Calculated properties

Crystal	Symmetry	Case	lab value	Method	Result
LiCl	P63mc	+4.5% shear strain between [0001] and [11-20]	unstrained LiCl (Fm-3m): optical gap 8.6 eV (lowest absorption peak)	HSE06@PBE	calculated lowest direct band-gap energy E$_{dir}$ 7.255 eV
TiGeSi$_{2}$O$_{8}$	Immm	-1% biaxial strain in the (100) plane	-	DFT-LDA	directionally averaged hole effective mass (harmonic mean) 1.399 m₀
Al$_{2}$Nb$_{3}$Ti$_{3}$C$_{4}$	P$\bar{3}$m1	+3% biaxial strain in the (0001) plane, other dimensions held	-	GGA-PBEsol	average nearest-neighbour interatomic distance 2.284 Å; shortest Ti nearest-neighbour distance 2.109 Å; first-shell Ti bond distance (max.) 2.224 Å
ordered Sn$_{0.5}$Ge$_{0.5}$	P6$_{3}$mc	-	-	GGA-PBE	c$_{44}$ 23.76 GPa; Poisson's ratio (Hill) 0.234; Vickers hardness predicted by an empirical model 4.395 GPa; longitudinal sound speed in the polycrystalline material 3.988 km s⁻¹; transverse elastic wave velocity in the polycrystal 2.350 km s⁻¹; elastic Debye temperature θ$_{D}$ 249.1 K
W2STe3	P-3m1	-	-	rev-vdW-DF2	atomic volume 23.4 Å³/atom
1T-TaSe2	P-3m1	-	-	PBE+D3(BJ)	lowest optical phonon frequency at Γ (imaginary shown as negative) 156.4 1/cm
NiPt$_{2}$Co	Cmmm	-	-	PET-OMat-S (machine-learned potential)	formation energy -0.09 eV per atom
ordered Ge$_{0.75}$Sn$_{0.25}$O$_{2}$	Immm	-	-	GLLB-SC	directionally averaged hole effective mass (harmonic mean) 1.686 m₀
SnGa$_{2}$Cd$_{3}$O$_{8}$	Cm	+2% biaxial strain in the (100) plane, other dimensions held	-	GGA-PBE	average nearest-neighbour interatomic distance 2.070 Å; shortest Cd nearest-neighbour distance 2.188 Å; first-shell Cd bond distance (max.) 2.744 Å
Sc3InAlN5	Cm	-	-	GGA-PBEsol	average electron effective mass 0.45 m₀
cubic WO$_{3}$	-	-2.4% uniaxial strain along [111]	unstrained WO3 (monoclinic, P21/c): band gap 2.8 eV	GGA-PBEsol	calculated band-gap energy 0.53 eV
TiSiC$_{2}$	P3m1	-0.5% biaxial strain in the (11-20) plane	-	GGA-PBEsol	perpendicular strain ε$_{⊥}$ along the (11$\bar{2}$0) normal 0.362 %